Formula, Space group, System, Functional, Remark, Result, measured
CaCdSn2P4 (calcium cadmium tin phosphide), #82, -, DFT (PBEsol), -, mean electron effective mass 0.11 electron masses, -
MgPtSi (magnesium platinum silicide), #216, -, RPA@r²SCAN, -, formation energy -0.54 eV per atom, -
Hf3TaS6Te2, #12, -, r²SCAN+D3(BJ), -, volume 23.9 Å³ per atom, -
CsRbLi2Cl4 (cesium rubidium lithium chloride), #38, -, DFT (PBEsol), -, bulk modulus 19 GPa, -
TaNbAu intermetallic, #129, -, r2SCAN meta-GGA, -, density 14.72 g/cm³; mean distance to the nearest neighbour 2.829 Å; lattice constant a 3.364 Å; lattice constant c 9.390 Å; mean distance from the Au site to its 14 nearest neighbours 3.023 Å, -
Cr3Si-type trimolybdenum silicide, -, -, DFT (PBEsol), -, formation energy -0.38 eV per atom, formation enthalpy = -122 kJ/mol (molten-electrolyte EMF)
In4PAsSb2, #25, +0.5% biaxial strain in the (001) plane, PET-OMat-S+D3(BJ) (machine-learned potential), without LO-TO splitting, highest zone-center phonon frequency 276 cm⁻¹, -
Ga8PAs6Sb, #160, -, r2SCAN meta-GGA, -, volume 23.2 Å³ per atom, -
Pb4SSe2Te, #10, -, PET-OMat-S (machine-learned potential), without LO-TO splitting, highest zone-center phonon frequency 156 cm⁻¹, -
VTiCN, R3m, at 7.5 GPa, vdW-DF2, -, density of states within about 0.2 eV of the Fermi level 0.472 states/eV per atom; mean Fermi velocity 3.834 10⁵ m/s, -
BaO4Br2, #68, -, DFT (PBEsol), -, mean electronic relative permittivity 3.516; long-wavelength refractive index (mean over directions) 1.875, -
wurtzite ZnS, P63mc, +0.75% uniaxial strain along [1-100], PET-OMat-S (machine-learned potential), -, "energy relative to the unstrained cell 0.351 meV/atom; uniaxial stress, positive in tension 0.733 GPa", -